Calculated properties

compound & space group & case & theory & remark & result & expt. \\
\hline
MoAlN2 & P3m1 & - & DFT-PBEsol & - & bulk modulus 226 GPa & - \\
HfPt & Pmma, #51 & - & DFT-PBEsol & - & lowest optical phonon at the zone centre (negative if imaginary) 50.87 cm⁻¹ & - \\
SrZnO$_2$ & P3$_1$21, #152 & - & HISS & - & theoretical band gap 4.72 eV & SrZnO2 (Pnma): band gap = 3.95 eV (nanostructure, optical absorption edge) \\
Ca$_3$Zn$_2$Ga & P4/mmm, #123 & - & HISS & - & theoretical band gap 0.00 eV & - \\
Mg$_6$IrRh$_2$ & P$\bar{3}$m1, #164 & - & DFT-r2SCAN & - & density of states within about 0.2 eV of the Fermi level 0.307 states/eV per atom & - \\
BaAlGaTe$_4$ & P$\bar{4}$2m, #111 & - & DFT-PBEsol & - & volume 33.8 Å³ per atom & - \\
SnGe9 & R3m & - & MACE-MPA-0 (machine-learned potential) & - & volume 24.5 Å³ per atom & - \\
Mg$_7$S$_3$Te$_4$ & Imm2, #44 & - & DFT-PBEsol & - & shear modulus (Hill average) 13.81 GPa; Young's modulus (Hill average) 37.34 GPa; Poisson's ratio (Hill average) 0.352; longitudinal speed of sound in a polycrystal 4.292 km/s; transverse speed of sound in a polycrystal 2.053 km/s & - \\
Al$_5$Sn & Cmmm, #65 & using the Al$_5$Ge cell parameters & DFT-r2SCAN & - & density of states within about 0.2 eV of the Fermi level 0.374 states/eV per atom; Drude plasma energy (mean over directions) 11.48 eV; resistivity times mean free path, ρλ (mean over directions) 5.730 10⁻¹⁶ Ω m² & - \\
Al$_2$SiS & I$\bar{4}$2d, #122 & - & PET-OMAD-S (machine-learned potential) & - & elastic constant C44 40.88 GPa; Poisson's ratio (Hill average) 0.290; longitudinal speed of sound in a polycrystal 7.028 km/s; transverse speed of sound in a polycrystal 3.822 km/s; elastic Debye temperature 456.4 K & - \\
KAlSiO$_4$ & I$\bar{4}$, #82 & (110)-plane biaxial strain: +2.4% & DFT-r2SCAN & - & lowest optical phonon at the zone centre (negative if imaginary) 63.02 cm⁻¹; mean electronic relative permittivity 2.239; long-wavelength refractive index (mean over directions) 1.496 & unstrained KAlSiO4 (kalsilite, P63): refractive index = 1.54 (at 589 nm, single listed value) \\
Ti5Mo3 & Pmm2 & - & DFT-PBEsol & - & density of states within about 0.2 eV of the Fermi level 1.504 states/eV per atom & - \\
HfPt$_4$Se$_9$Te & P3m1, #156 & (0001)-plane biaxial strain: +0.8% & rVV10 & without LO-TO splitting & highest zone-center phonon frequency 211 cm⁻¹ & - \\
Na$_2$Bi$_2$O$_2$SSe & P4mm, #99 & uniaxially strained by -1.5% along [001] & r2SCAN+D4 & - & lowest optical phonon at the zone centre (negative if imaginary) -36.31 cm⁻¹; mean electronic relative permittivity 7.269; long-wavelength refractive index (mean over directions) 2.696 & - \\
In2ZrBr6 & P-3m1 & - & r2SCAN+rVV10 & - & theoretical band gap 2.29 eV & - \\
AgInSb & Ima2, #46 & - & AM05 & - & theoretical band gap 0.00 eV & - \\